DFT results

AgLaSe (space group P4/nmm) by PET-MAD-S 1.6 (machine-learned potential) → lowest Γ-point phonon frequency excluding acoustic modes (imaginary reported as negative) 27.53 cm^-1
Sr3SnF2 (space group Cmcm), at 1 GPa by GGA-PBEsol → theoretical band-gap energy 0.97 eV
NbNi (space group P4/mmm) by r²SCAN → density of states within about 0.2 eV of the Fermi energy 0.905 states/eV per atom, Fermi velocity averaged over the Fermi surface 4.431 10⁵ m/s
SeZn (space group P63mc), ε_[11-20] = -1.6%, uniaxial by Stillinger-Weber (force field) → average volume per atom 22.6 A^3/atom [experiment: unstrained SeZn (F-43m): volume 22.55 Å³/atom (diffraction)]
Sn3Ni2 (space group P-3m1) by r²SCAN → density of states within about 0.2 eV of the Fermi energy 0.512 states/eV per atom
AlN4Sc2Y (space group C2/m), ε_biax = +1% in the (010) plane by SCAN → hole effective mass m_h* harmonically averaged over directions 0.417 m_e
Cu2Te (space group Cmcm) by LDA → density of states within about 0.2 eV of the Fermi energy 0.423 states/eV per atom
CuNb3 (space group P4/nmm) by HSE12 → average volume per atom 16.5 A^3/atom
Cl5K2MoO (space group I4mm) by r²SCAN (remark: doubtful) → electron effective mass m* 1.97 m_e
FeS (space group P-6m2), external pressure of 12 GPa by LDA (remark: not the ground state; doubtful) → MAE (positive for easy axis) 0.099 meV atom⁻¹, K_u 1.441 MJ/m³, element-resolved orbital moment for the most magnetic element 0.029 Bohr magnetons [experiment: FeS (NiAs type, P63/mmc) at ambient pressure: magnetic anisotropy constant 0.01 MJ/m³]
Cr2NbO8V (space group Pmmm), in the Ti2NbVO8 lattice by GGA-PBEsol → density of states within about 0.4 eV of the Fermi energy 0.384 states/eV per atom, near-E_F spin polarization 91.16 %, maximum local spin moment 2.413 Bohr magnetons
C2Cl4N3Sb (space group Cmcm) by LDA (remark: doubtful: it includes the strain energy of another functional's geometry) → formation energy per atom -0.16 eV atom⁻¹
Li2MgS4Si (space group I-4), ε_biax = -1% in the (001) plane by r²SCAN → strain energy per atom 0.559 meV atom⁻¹, mean in-plane stress (negative in compression) -0.414 GPa
Ag2AlCl6FeI2 (space group P1), FM state by PBEsol+U → magnetization M 0.42 Bohr magnetons per atom
Hf2TaCo9 (space group R-3m), +1.5% biaxial strain in the (0001) plane by GGA-PBEsol → density of states within about 0.4 eV of the Fermi energy 1.460 states/eV per atom, strain energy per atom 7.817 meV atom⁻¹, mean in-plane stress (negative in compression) 6.672 GPa
C4H4As8 (space group P21/c), external pressure of 12 GPa by GGA-PBEsol (remark: doubtful: it relaxed to a cell whose proportions differ from the given one's by over 8%) → average volume per atom 12.8 A^3/atom
Br3H (space group P21/m) by PET-MAD-S 1.6+D3(BJ) (machine-learned potential) → average volume per atom 28.4 A^3/atom
Cu6InSn (space group P-6m2), ε_biax = +1.5% in the (0001) plane by PET-OMat-S (machine-learned potential) → average volume per atom 14.6 A^3/atom
β-Ge2Mo (space group I4/mmm) by PET-OMAD-S (machine-learned potential) → C44 126.3 GPa, Poisson's ratio (Voigt–Reuss–Hill average) 0.201, polycrystalline longitudinal sound velocity 6.116 km s⁻¹, polycrystalline transverse sound velocity 3.740 km s⁻¹, θ_D from the mean sound velocity 500.7 K
Bi2O6SnZr (space group R3) by MACE-MPA-0+D3(BJ) (machine-learned potential) (remark: without LO-TO splitting) → highest Γ-point phonon frequency 558 cm^-1
AuTe2Y (space group R-3m) by PET-MAD-S 1.6 (machine-learned potential) (remark: without LO-TO splitting) → highest Γ-point phonon frequency 151 cm^-1
GaIn7Se5Te3 (space group P3m1), +3% biaxial (0001) strain at constant perpendicular cell length by r²SCAN+D3(BJ) → strain energy per atom 13.71 meV atom⁻¹, mean in-plane stress (negative in compression) 2.240 GPa
MnPd4Sc3 (space group P4/mmm) by MS-PBEl → magnetization M 0.44 Bohr magnetons per atom
HfSiS (space group P4/nmm) by HSE → theoretical band-gap energy 0.00 eV [experiment: band gap 0 eV (PbFCl-type tetragonal, metallic, no gap)]